Computed values

We ran PBEsol on a sheet of Cl2Fe and found that its density of electronic states g(E) within roughly 0.2 eV on either side of the Fermi level is 0.710 states/eV per atom, its spin polarisation of the electronic states near the Fermi level is -100 %, its average in-plane Young's modulus of the sheet is 40.85 N/m and its maximum site-projected spin moment is 3.415 μB.

When BiSb3Se2Te4 (No. 44) (at p = 1 GPa) is calculated with LDA, the density of electronic states g(E) within roughly 0.2 eV on either side of the Fermi level is 0.588 states/eV per atom.

When PRuTi (No. 189) (at p = 2 GPa) is calculated with PBE, the density of electronic states g(E) within roughly 0.2 eV on either side of the Fermi level is 0.741 states/eV per atom.

When CNb2 (No. 164) is calculated with PBE, the density of electronic states g(E) within roughly 0.2 eV on either side of the Fermi level is 0.464 states/eV per atom and the Fermi velocity averaged over the Fermi surface is 3.010 10⁵ m/s.

When Fe6PtNi (P4/mmm) (-1.5% uniaxial strain along [100], other dimensions held) is calculated with PBEsol, the density of electronic states g(E) within roughly 0.2 eV on either side of the Fermi level is 1.029 states/eV per atom, the spin polarisation of the electronic states near the Fermi level is -50.50 %, the maximum site-projected spin moment is 2.662 μB, the E_strained − E_unstrained is 2.660 meV per atom and the axial stress under uniaxial loading (tensile positive) is -4.576 GPa.

When Ru2SiO (P-6m2) is calculated with LDA, the density of electronic states g(E) within roughly 0.2 eV on either side of the Fermi level is 0.955 states/eV per atom.

We ran LDA on Sn2PbSi (P-4m2) and found that its density of electronic states g(E) within roughly 0.2 eV on either side of the Fermi level is 0.111 states/eV per atom, its shear modulus (VRH average) is 27.80 GPa, its Hill Young's modulus EH is 70.26 GPa, its elastic tensor component C11 is 90.87 GPa, its elastic tensor component C12 is 22.92 GPa and its elastic tensor component C13 is 35.49 GPa.

We ran LDA+SOC on HfTe2 (No. 164) and found that its density of electronic states g(E) within roughly 0.2 eV on either side of the Fermi level is 0.317 states/eV per atom and its Fermi velocity averaged over the Fermi surface is 5.077 10⁵ m/s.

When Al5CuNiPt2 (No. 156) (uniaxial strain ∥ [0001]: -1.5%) is calculated with PBEsol, the density of electronic states g(E) within roughly 0.2 eV on either side of the Fermi level is 0.513 states/eV per atom and the axial stress under uniaxial loading (tensile positive) is -0.276 GPa.

We ran rVV10 on Cl6NbTi (No. 225) (at p = 1 GPa) and found that its density of electronic states g(E) within roughly 0.2 eV on either side of the Fermi level is 0.608 states/eV per atom.

When I2MoP2W (No. 187) (at p = 4 GPa) is calculated with LDA, the density of electronic states g(E) within roughly 0.2 eV on either side of the Fermi level is 0.498 states/eV per atom.

When Pb3Si5 (Cm) is calculated with rev-vdW-DF2, the density of electronic states g(E) within roughly 0.2 eV on either side of the Fermi level is 0.335 states/eV per atom.

We ran LDA on Mo2S3Se (P3m1) and found that its density of electronic states g(E) within roughly 0.2 eV on either side of the Fermi level is 0.373 states/eV per atom.

When As2BaGe (No. 156) (constrained to the PbGeAs2 lattice) is calculated with PBE, the density of electronic states g(E) within roughly 0.2 eV on either side of the Fermi level is 0.820 states/eV per atom and the Fermi velocity averaged over the Fermi surface is 2.543 10⁵ m/s.

When Heusler Co2GaMn (No. 225) (uniaxial strain ∥ [110]: +4.5%) is calculated with PBEsol, the density of electronic states g(E) within roughly 0.2 eV on either side of the Fermi level is 0.590 states/eV per atom, the Fermi velocity averaged over the Fermi surface is 1.893 10⁵ m/s, the spin polarisation of the electronic states near the Fermi level is 70.58 %, the maximum site-projected spin moment is 2.587 μB, the E_strained − E_unstrained is 17.99 meV per atom and the axial stress under uniaxial loading (tensile positive) is 11.76 GPa. Experiment gives unstrained Co2GaMn (L21, Fm-3m) an ordered moment of 3 μB (for Mn).

When Si2Sn (No. 139) is calculated with PW91, the density of electronic states g(E) within roughly 0.2 eV on either side of the Fermi level is 0.485 states/eV per atom, the Fermi velocity averaged over the Fermi surface is 11.67 10⁵ m/s and the structural energy difference relative to the P-3m1 form is 216.6 meV per atom.

We ran LDA on HfZrNbN3 (Imm2) (+2% uniaxial strain along [100]) and found that its density of electronic states g(E) within roughly 0.2 eV on either side of the Fermi level is 0.318 states/eV per atom.

We ran LDA on Al2Ni (No. 139) (+1% biaxial strain in (001), no Poisson relaxation) and found that its density of electronic states g(E) within roughly 0.2 eV on either side of the Fermi level is 0.261 states/eV per atom and its Fermi velocity averaged over the Fermi surface is 8.199 10⁵ m/s.

We ran LDA on CdN2Si (No. 187) (constrained to the ZnSiN2 lattice) and found that its density of electronic states g(E) within roughly 0.2 eV on either side of the Fermi level is 0.353 states/eV per atom and its Fermi velocity averaged over the Fermi surface is 5.524 10⁵ m/s.

When HfN2Ti (No. 123) is calculated with rev-vdW-DF2, the density of electronic states g(E) within roughly 0.2 eV on either side of the Fermi level is 0.407 states/eV per atom, the Fermi velocity averaged over the Fermi surface is 7.434 10⁵ m/s, the shear modulus (VRH average) is 176.7 GPa, the Hill Young's modulus EH is 436.5 GPa, the elastic tensor component C11 is 504.8 GPa and the elastic tensor component C12 is 203.5 GPa.

We ran PBEsol on HfN4NbTi2 (No. 10) and found that its density of electronic states g(E) within roughly 0.2 eV on either side of the Fermi level is 0.413 states/eV per atom.

We ran PBEsol on FePt (No. 166) and found that its density of electronic states g(E) within roughly 0.2 eV on either side of the Fermi level is 0.746 states/eV per atom, its Fermi velocity averaged over the Fermi surface is 4.525 10⁵ m/s, its spin polarisation of the electronic states near the Fermi level is -50.51 % and its maximum site-projected spin moment is 2.892 μB. Measurements on FePt (P4/mmm) find an ordered moment of 2.8 μB (for Fe).

We ran PBE on Co2GeNi2Sn (No. 156) (at p = 5 GPa) and found that its density of electronic states g(E) within roughly 0.2 eV on either side of the Fermi level is 0.881 states/eV per atom.

We ran LDA on InLi2Sn (No. 225) (at p = 2 GPa) (remark: doubtful) and found that its density of electronic states g(E) within roughly 0.2 eV on either side of the Fermi level is 0.261 states/eV per atom and its Fermi velocity averaged over the Fermi surface is 11.67 10⁵ m/s.